Compound  Space group  Case  observed  Theory  Result
AlPS4  P-42c  -  -  r²SCAN  density 2.01 g/cm³; energy above competing phases -42 meV/atom; cohesive energy 3.83 eV/atom
triclinic RuI$_{2}$F$_{4}$  P-1  -  -  r2SCAN+rVV10  magnetic moment 0.0 μB per atom
orthorhombic soda ash (Na$_{2}$CO$_{3}$)  Pmmn  -  -  GGA-PBE  calculated least direct gap 3.74 eV
ThBe2Ge2  I4/mmm  -  -  r²SCAN  density 7.89 g/cm³; energy above competing phases 88 meV/atom; cohesive energy 4.60 eV/atom; states at Fermi level 0.25 per eV per atom
monoclinic dilithium tetraborate (Li$_{2}$B$_{4}$O$_{7}$)  C2  -  Li2B4O7 (I41cd): optical gap = 7.3 eV (absorption edge)  DD-r2SCANH  calculated band gap 11.6 eV
hexagonal BaIn$_{2}$Bi$_{2}$  P6$_{3}$/mmc  -  -  r²SCAN  volume 38 Å³ per atom
orthorhombic LaAgGa$_{2}$  Cmcm  ISPIN = 1  -  r2SCAN+rVV10  bulk modulus 80 GPa
KPdSe  P63/mmc  -  -  r²SCAN  magnetic moment 0.0 μB per atom
monoclinic CsFe$_{2}$O$_{4}$  Cm  -  -  r2SCAN+U  largest atomic moment 3.41 μB; magnetisation 0.00 T; lead of parallel spins over the best other order -160 meV per magnetic atom
Pd2TlSb  P-6m2  -  -  LDA  density 11.31 g/cm³; states at Fermi level 0.52 per eV per atom
tetragonal ordered Mg$_{0.5}$Cd$_{0.5}$Se$_{0.25}$S$_{0.75}$  P-4m2  -  -  r²SCAN  density 3.76 g/cm³; energy above competing phases 25 meV/atom; cohesive energy 3.33 eV/atom
hexagonal Y$_{4}$Fe$_{4}$Co$_{12}$B$_{3}$C  P-6m2  -  -  r²SCAN  density 7.38 g/cm³; energy above competing phases 106 meV/atom; cohesive energy 5.13 eV/atom; states at Fermi level 0.81 per eV per atom
monoclinic Sr$_{2}$Ca$_{2}$Fe$_{4}$O$_{11}$  C2  -  -  r2SCAN+U  formation energy -2.3 eV per atom
monoclinic WTeSe  Cm  -  -  r2SCAN+rVV10  calculated band gap 1.1 eV
beta-SbO2  C2/c  -  bulk modulus = 105 GPa (powder, 296 K, synchrotron XRD in a diamond anvil cell)  r²SCAN  bulk modulus 103 GPa
hexagonal MoRhP  P-62m  -  -  r²SCAN  volume 14 Å³ per atom
O3-NaScO$_{2}$  -  -  -  HSE  calculated band gap 5.9 eV
cubic FeCo$_{3}$H  Pm-3m  -  -  r²SCAN  density 8.45 g/cm³; energy above competing phases 133 meV/atom; cohesive energy 4.19 eV/atom; states at Fermi level 0.83 per eV per atom
tetragonal ThCu$_{2}$Sn$_{2}$  P4/nmm  -  -  r²SCAN  density 9.54 g/cm³; cohesive energy 4.42 eV/atom; states at Fermi level 0.221 per eV per atom
trigonal AlCrO$_{2}$(OH)$_{2}$  P3m1  -  -  r2SCAN+rVV10  formation energy -2.2 eV per atom
tetragonal URhPdGaGe  P4/nmm  -  -  r²SCAN  volume 18 Å³ per atom
hexagonal Be$_{2}$AlB$_{2}$  P6$_{3}$/mmc  -  -  r²SCAN  magnetic moment 0.0 μB per atom
kesterite-type CZGSe  -  -  Cu2ZnGeSe4 (stannite, I-42m): density = 5.52 g/cm³ (X-ray)  r2SCAN+rVV10  density 5.62 g/cm³; energy above competing phases 3 meV/atom; cohesive energy 3.53 eV/atom
rhombohedral Li$_{7}$N$_{2}$F  R-3m  -  -  HSE  calculated least direct gap 3.28 eV
La2FeSb4  P-4m2  -  -  r²SCAN  largest atomic moment 2.84 μB; magnetisation 0.00 T; size of the spin polarisation at Fermi level 0.0 %
cubic LaUPt$_{4}$  F-43m  -  -  GGA-PBE  density 16.30 g/cm³; energy above competing phases 108 meV/atom; cohesive energy 6.24 eV/atom; states at Fermi level 1.24 per eV per atom
NbSb2  C2/m  -  volume = 22.25 Å³/atom (130 K, diffraction)  GGA-PBE  volume 23 Å³ per atom
tetragonal YNi$_{2}$B$_{2}$  I4/mmm  -  -  LDA  magnetic moment 0.0 μB per atom
trigonal KLi$_{2}$Be$_{3}$P$_{3}$  P-31m  -  -  r2SCAN+rVV10  bulk modulus 55 GPa
monoclinic calcium acetylide-III  -  -  CaC2 (C11, I4/mmm): formation enthalpy = -59.8 kJ/mol, or -0.207 eV/atom (298 K)  r²SCAN  formation energy -0.1 eV per atom
Li3Ge  P-6m2  -  -  GGA-PBE  formation energy -0.3 eV per atom
rhombohedral TlVF$_{6}$  R-3  -  -  HSE  calculated band gap 2.8 eV